Computed values

At the GGA-PBE level, ordered Hf$_{0.75}$Zr$_{0.25}$O$_{2}$ [Pmm2] ((001) plane strained biaxially by +0.8%) shows a longest Zr–X distance (X = first-shell neighbor) of 2.085 angstrom and a lattice strain perpendicular to the (001) planes of -0.313 %.

At the PET-OMAD-S (machine-learned potential) level, Ag$_{2}$NiSn [P4/nmm] (-4.5% equibiaxial strain in (001), other strain components zero) shows a ΔE vs. the undeformed cell of 55.49 meV/atom and an average in-plane stress (tensile positive) of -13.94 GPa.

According to GGA-PBE, HfSn$_{3}$S$_{8}$ [P-4m2] (remark: doubtful: it includes the strain energy of another functional's geometry) has a formation enthalpy of -0.42 eV/atom.

At the vdW-DF-cx level, InVCSn [P3m1] (under 0.5 GPa) shows a net magnetization of 0.15 μ_B/atom.

At the GGA-PBE level, In$_{2}$GaAs$_{3}$ [P3m1] shows a formation enthalpy of -0.25 eV/atom.

In experiments on unstrained CuInO2 (R-3m), the volume is 13.60 Å³/atom (diffraction). According to GGA-PBEsol, CuInO$_{2}$ [P3m1] (+2% strain applied along the [0001] axis) has an atomic volume of 13.8 Å3/atom.

At the GGA-PBE level, InGa2N3 [Cm] shows an a of 12.33 angstrom, a lattice parameter b of 3.324 angstrom, a unit cell dimension c of 7.921 angstrom, a crystal density of 6.275 g cm⁻³, an average distance from each atom to its closest neighbor of 1.999 angstrom and a β (conventional cell) of 105.0 °.

At the HSEsol level, an isolated sheet of Ge$_{2}$PBr (-2% in-plane biaxial strain) shows a CBM depth below vacuum of 4.11 eV.

At the rigid-ion Morse (force field) level, Ba$_{2}$ZrTiO$_{6}$ [P4mm] (under 6 GPa) (remark: doubtful) shows an atomic volume of 13.3 Å3/atom.

At the SevenNet-l3i5 (machine-learned potential) level, Zn$_{4}$GeSiO$_{8}$ [P3m1] shows a formation enthalpy of -1.67 eV/atom.

According to r²SCAN+rVV10, MnFe$_{4}$Pd$_{5}$ [P2/m] (at the lattice parameters of MnFe$_{4}$Ni$_{5}$) has an average DOS within approximately ±0.2 eV of the Fermi level of 0.491 states/eV per atom, a spin polarisation near the Fermi level of -40.34 % and a largest local magnetic moment (spin contribution) of 3.289 μ_B.

According to rev-vdW-DF2, W$_{2}$Re$_{2}$SeTe$_{7}$ [Pm] has a formation enthalpy of -0.06 eV/atom.

At the LDA level, HfMoSeTe3 [P3m1] (+1% biaxial strain in the (0001) plane) shows an average DOS within approximately ±0.2 eV of the Fermi level of 0.274 states/eV per atom.

According to r²SCAN+D3(BJ), BaSi$_{2}$ [P6/mmm] has an average DOS within approximately ±0.2 eV of the Fermi level of 0.571 states/eV per atom.

At the GGA-PBE level, CsScMo$_{2}$O$_{8}$ [P-3m1] (-0.5% strain applied along the [1-100] axis) shows an atomic volume of 20.9 Å3/atom.

At the vdW-DF-C09 level, alpha-LiAlO$_{2}$ (+2.4% axial strain along [1-100] at fixed cross-section) shows a minimum optical phonon frequency ω$_{min}$ at the Γ point (imaginary modes negative) of 225.7 cm^-1.

According to PBE0, Al2NP [P-6m2] has a calculated direct band gap of 2.481 eV.

According to r²SCAN, CsLaSb$_{2}$O$_{7}$ [P4/mmm] has a formation enthalpy of -2.16 eV/atom.

According to vdW-DF, SnMoSe$_{4}$ [P3m1] has a formation enthalpy of -0.26 eV/atom.

At the GFN1-xTB (tight binding) level, Bi$_{3}$SbTe$_{6}$ [R3m] (-2.4% equibiaxial strain in (0001), other strain components zero) shows a ΔE vs. the undeformed cell of 11.08 meV/atom and an average in-plane stress (tensile positive) of -2.549 GPa.

At the GGA-PBE level, YScSi$_{2}$O$_{7}$ [C2] shows a minimum optical phonon frequency ω$_{min}$ at the Γ point (imaginary modes negative) of 121.4 cm^-1.

At the PBE0@PBE level, K$_{4}$HF$_{3}$ [P4/mmm] shows a calculated direct band gap of 6.271 eV.

In experiments on MoS1.5Se0.5 (alloy, P63/mmc), the optical gap is 1.79 eV (1 layer, photoluminescence). At the GW (G₀W₀@PBE) level, ordered MoS$_{1.5}$Se$_{0.5}$ [P3m1] ([11-20], [0001] shear strain component = +2.4%) shows a calculated band-gap energy of 1.12 eV.

At the SevenNet-0 (machine-learned potential) level, WReSSe$_{3}$ [P3m1] (remark: doubtful: it includes the strain energy of another functional's geometry) shows a formation enthalpy of -0.40 eV/atom.